Computed values

Crystal & Symmetry & System & Method & Remark & Result & experimental value \\
\hline
B2 IrAl & Pm-3m & at 2 GPa & PBEsol & doubtful & electronic density of states near the Fermi level (within about 0.2 eV) 0.228 states/eV per atom & - \\
Ru3Cu & P-6m2 & - & PBEsol & - & electronic density of states near the Fermi level (within about 0.2 eV) 0.712 states/eV per atom; average Fermi velocity 5.192 10⁵ m/s; Voigt–Reuss–Hill shear modulus 134.7 GPa; Hill Young's modulus EH 348.0 GPa; elastic constant C11 518.0 GPa; elastic constant C12 183.7 GPa & - \\
AuCu3-type YIn3 & - & under biaxial strain of -4.5% in the (001) plane & PBEsol & - & electronic density of states near the Fermi level (within about 0.2 eV) 0.510 states/eV per atom; directionally averaged bare plasma frequency 6.258 eV; in-plane Drude plasma frequency 6.479 eV; Drude plasma frequency for light polarized along c 5.791 eV; product of resistivity and electron mean free path, averaged over directions 11.55 10⁻¹⁶ Ω m²; ρ0λ within the basal plane 10.84 10⁻¹⁶ Ω m² & - \\
CsCl-type LiHg & Pm-3m & - & MS2 & - & electronic density of states near the Fermi level (within about 0.2 eV) 0.290 states/eV per atom; average Fermi velocity 12.08 10⁵ m/s & - \\
ScAuGe & P63mc & under biaxial strain of -4.5% in the (0001) plane & r2SCAN & doubtful & electronic density of states near the Fermi level (within about 0.2 eV) 0.203 states/eV per atom & - \\
NaCl-type SnAs & - & uniaxially strained by -1% along [001] & PBEsol & - & electronic density of states near the Fermi level (within about 0.2 eV) 0.309 states/eV per atom; average Fermi velocity 15.16 10⁵ m/s; directionally averaged bare plasma frequency 8.933 eV; in-plane Drude plasma frequency 8.843 eV; Drude plasma frequency for light polarized along c 9.111 eV; product of resistivity and electron mean free path, averaged over directions 9.240 10⁻¹⁶ Ω m² & - \\
Zr & Fm-3m & - & r2SCAN & - & electronic density of states near the Fermi level (within about 0.2 eV) 1.408 states/eV per atom; average Fermi velocity 5.010 10⁵ m/s & - \\
AgLi & I41/amd & using the AgAl cell parameters & optB88-vdW & - & electronic density of states near the Fermi level (within about 0.2 eV) 0.340 states/eV per atom; average Fermi velocity 8.358 10⁵ m/s & - \\
D022 TiAl3 & - & at 3 gigapascals & r2SCAN & - & electronic density of states near the Fermi level (within about 0.2 eV) 0.395 states/eV per atom; average Fermi velocity 5.054 10⁵ m/s & - \\
CaCu2Si2 & I4/mmm & using the SrCu2Si2 cell parameters & PBEsol & - & electronic density of states near the Fermi level (within about 0.2 eV) 0.312 states/eV per atom & - \\
TiAu & P4/nmm & using the TiCu cell parameters & PBEsol & - & electronic density of states near the Fermi level (within about 0.2 eV) 0.424 states/eV per atom; average Fermi velocity 5.085 10⁵ m/s; directionally averaged bare plasma frequency 4.697 eV; in-plane Drude plasma frequency 5.196 eV; Drude plasma frequency for light polarized along c 3.492 eV; product of resistivity and electron mean free path, averaged over directions 12.03 10⁻¹⁶ Ω m² & - \\
LaNiBN & P4/nmm & - & PBEsol & - & electronic density of states near the Fermi level (within about 0.2 eV) 0.427 states/eV per atom & - \\
TiZr2N3 & I4/mmm & on the lattice of HfZr2N3 & LDA & - & electronic density of states near the Fermi level (within about 0.2 eV) 0.377 states/eV per atom & - \\
fcc Cu & - & uniaxially strained by +1% along [111] & LDA (VWN) & - & electronic density of states near the Fermi level (within about 0.2 eV) 0.296 states/eV per atom; average Fermi velocity 10.99 10⁵ m/s; directionally averaged bare plasma frequency 9.111 eV; in-plane Drude plasma frequency 9.118 eV; Drude plasma frequency for light polarized along c 9.096 eV; product of resistivity and electron mean free path, averaged over directions 6.543 10⁻¹⁶ Ω m² & unstrained Cu (Fm-3m): plasma energy 8.88 eV (Drude fit to measured dielectric function), plasma energy 9.3 eV (bulk, Drude parameter), plasma energy 9.3 eV (optical constants) \\
TaMo2CN2 & P3m1 & using the TaNb2CN2 cell parameters & PBE & - & electronic density of states near the Fermi level (within about 0.2 eV) 0.341 states/eV per atom & - \\
AuIn2 & Fm-3m & - & PBEsol & - & electronic density of states near the Fermi level (within about 0.2 eV) 0.349 states/eV per atom; average Fermi velocity 11.30 10⁵ m/s; directionally averaged bare plasma frequency 7.407 eV; product of resistivity and electron mean free path, averaged over directions 11.09 10⁻¹⁶ Ω m² & - \\
A15 Nb3Ga & - & using the Nb3Sb cell parameters & PBE & - & electronic density of states near the Fermi level (within about 0.2 eV) 1.668 states/eV per atom & - \\
SnS & P42/mmc & - & LDA & - & electronic density of states near the Fermi level (within about 0.2 eV) 0.498 states/eV per atom; average Fermi velocity 5.089 10⁵ m/s & - \\
ScPd3 & Pm-3m & using the TiPd3 cell parameters & PBEsol & - & electronic density of states near the Fermi level (within about 0.2 eV) 0.684 states/eV per atom; average Fermi velocity 3.722 10⁵ m/s & - \\
VGeSi & P4/nmm & - & PBEsol & - & electronic density of states near the Fermi level (within about 0.2 eV) 0.415 states/eV per atom; Voigt–Reuss–Hill shear modulus 121.9 GPa; Hill Young's modulus EH 292.5 GPa; elastic constant C11 244.3 GPa; elastic constant C12 154.8 GPa; elastic constant C13 83.85 GPa & - \\
Ta2CSi & Pmm2 & - & r2SCAN & - & electronic density of states near the Fermi level (within about 0.2 eV) 0.521 states/eV per atom; average Fermi velocity 3.385 10⁵ m/s; directionally averaged bare plasma frequency 3.880 eV; product of resistivity and electron mean free path, averaged over directions 14.24 10⁻¹⁶ Ω m² & - \\
TaRuCN & P3m1 & - & PBEsol & - & electronic density of states near the Fermi level (within about 0.2 eV) 0.614 states/eV per atom; average Fermi velocity 3.104 10⁵ m/s; Voigt–Reuss–Hill shear modulus 113.7 GPa; Hill Young's modulus EH 298.6 GPa; elastic constant C11 418.0 GPa; elastic constant C12 151.5 GPa & - \\
Pt & Fm-3m & applied [110]–[001] shear of +3.6% & r2SCAN & - & electronic density of states near the Fermi level (within about 0.2 eV) 1.683 states/eV per atom; average Fermi velocity 4.366 10⁵ m/s; directionally averaged bare plasma frequency 8.858 eV; product of resistivity and electron mean free path, averaged over directions 3.766 10⁻¹⁶ Ω m²; E_strained − E_unstrained 3.572 meV atom⁻¹; shear stress component 2.393 GPa & unstrained Pt (fcc, Fm-3m): plasma energy 5.15 eV (optical) \\
Ru2RhPt & P4mm & - & r2SCAN & - & electronic density of states near the Fermi level (within about 0.2 eV) 1.060 states/eV per atom; average Fermi velocity 5.011 10⁵ m/s; Voigt–Reuss–Hill shear modulus 171.0 GPa; Hill Young's modulus EH 431.8 GPa; elastic constant C11 595.8 GPa; elastic constant C12 113.7 GPa & - \\
cubic ReO3 & Pm-3m & -3% equibiaxial strain in (111), other strain components zero & PBEsol & doubtful & electronic density of states near the Fermi level (within about 0.2 eV) 0.198 states/eV per atom & - \\
RhO2 & P42/mnm & - & PBEsol & - & electronic density of states near the Fermi level (within about 0.2 eV) 0.596 states/eV per atom; Voigt–Reuss–Hill shear modulus 100.6 GPa; Hill Young's modulus EH 268.4 GPa; elastic constant C11 307.5 GPa; elastic constant C12 252.3 GPa; elastic constant C13 193.2 GPa & - \\
MoSi2-type Ti2Pd & I4/mmm & +1.5% equibiaxial strain in (001), other strain components zero & vdW-DF-cx & - & electronic density of states near the Fermi level (within about 0.2 eV) 0.631 states/eV per atom; average Fermi velocity 4.150 10⁵ m/s & - \\
Mo2TaWN2 & P4mm & - & r2SCAN+SOC & - & electronic density of states near the Fermi level (within about 0.2 eV) 0.356 states/eV per atom & - \\
Heusler LiNi2Sn & - & - & PBEsol & - & electronic density of states near the Fermi level (within about 0.2 eV) 0.606 states/eV per atom; average Fermi velocity 5.369 10⁵ m/s; Voigt–Reuss–Hill shear modulus 30.28 GPa; Hill Young's modulus EH 84.06 GPa; elastic constant C11 131.8 GPa; elastic constant C12 122.0 GPa & - \\
Heusler MgNi2In & Fm-3m & - & LDA & - & electronic density of states near the Fermi level (within about 0.2 eV) 0.550 states/eV per atom; average Fermi velocity 6.049 10⁵ m/s & - \\
YCu & Pm-3m & - & PBEsol & - & electronic density of states near the Fermi level (within about 0.2 eV) 0.567 states/eV per atom; average Fermi velocity 5.987 10⁵ m/s; Voigt–Reuss–Hill shear modulus 38.14 GPa; Hill Young's modulus EH 98.43 GPa; elastic constant C11 125.3 GPa; elastic constant C12 54.70 GPa & C11 113.4 GPa (300 K, experiment quoted from Morris et al. 2004), C12 48.4 GPa (300 K, experiment quoted from Morris et al. 2004) \\
AlB2-type NbB2 & P6/mmm & - & PBE & - & electronic density of states near the Fermi level (within about 0.2 eV) 0.353 states/eV per atom; average Fermi velocity 8.031 10⁵ m/s & - \\